Computed values

When RbNa2Nb3O9 (Pmc21) is calculated with DFT-r2SCAN, the ε_inf is 4.85.
We ran DFT-r2SCAN on CaZn(SCN)4 (P-1) and found that its ε_inf is 3.18, its lowest zone-center optical phonon frequency is -48 cm^-1 and its highest optical phonon frequency for q → 0 including the nonanalytic term is 2217 cm^-1.
We ran DFT-r2SCAN on LiB13C2 (Imma) and found that its ε_inf is 6.67, its lowest zone-center optical phonon frequency is 78 cm^-1 and its highest optical phonon frequency for q → 0 including the nonanalytic term is 1720 cm^-1.
When sodium niobate (phase Q) is calculated with DFT-r2SCAN, the ε_inf is 5.02.
When TiGeO4 (Pmn2_1) is calculated with DFT-r2SCAN, the ε_inf is 5.38, the lowest zone-center optical phonon frequency is 107 cm^-1, the highest optical phonon frequency for q → 0 including the nonanalytic term is 838 cm^-1 and the average frequency ω_avg of the polar lattice vibrations is 147 cm^-1.
We ran DFT-r2SCAN on RbAuS (Cmcm) and found that its ε_inf is 4.16, its lowest zone-center optical phonon frequency is 34 cm^-1 and its highest optical phonon frequency for q → 0 including the nonanalytic term is 340 cm^-1.
We ran DFT-r2SCAN on RbBiTi2O6 (Amm2) and found that its ε_inf is 4.83, its lowest zone-center optical phonon frequency is 72 cm^-1 and its highest optical phonon frequency for q → 0 including the nonanalytic term is 898 cm^-1.
We ran DFT-r2SCAN on magnesium phosphide (Mg3P2) (P-3m1) and found that its ε_inf is 7.83.
We ran DFT-r2SCAN on TaNbO5 (Cm) and found that its ε_inf is 4.71.
We ran DFT-r2SCAN on KNa2B3O6 (P2_1/c) and found that its ε_inf is 2.34, its lowest optical phonon frequency is 49 cm^-1, its highest optical phonon frequency for q → 0 including the nonanalytic term is 1573 cm^-1 and its inverse effective dielectric constant (1/ε∞ − 1/ε_0) is 0.286.
When potassium magnesium carbonate (K2Mg(CO3)2) (R-3m) is calculated with DFT-r2SCAN, the ε_inf is 2.47, the lowest optical phonon frequency is 79 cm^-1, the highest optical phonon frequency for q → 0 including the nonanalytic term is 1570 cm^-1 and the inverse effective dielectric constant (1/ε∞ − 1/ε_0) is 0.245.
We ran DFT-r2SCAN on Cs9Mo6Re5O40 (P1) and found that its ε_inf is 2.72, its lowest zone-center optical phonon frequency is 19 cm^-1 and its highest optical phonon frequency for q → 0 including the nonanalytic term is 1004 cm^-1.
We ran DFT-r2SCAN on Cs2TeSe2 (Cmc2_1) and found that its ε_inf is 5.69.
We ran DFT-r2SCAN on HgZn2S3 (Cc) and found that its ε_inf is 6.39.
We ran DFT-r2SCAN on Co2(CN2)3 (R-3c) and found that its ε_inf is 12.25, its lowest zone-center optical phonon frequency is 91 cm^-1, its highest optical phonon frequency for q → 0 including the nonanalytic term is 2104 cm^-1, its lowest polar phonon frequency is 244 cm^-1 and its Δn(0) is 2.71.
We ran DFT-HSE06 on orthorhombic bismuth triborate and found that its ε_inf is 3.98, its lowest zone-center optical phonon frequency is 46 cm^-1 and its highest optical phonon frequency for q → 0 including the nonanalytic term is 1355 cm^-1. Experimentally, BiB3O6 (monoclinic, C2) has an electronic permittivity of 3.3 (single crystal, along c, 300 K, polarized IR reflectivity).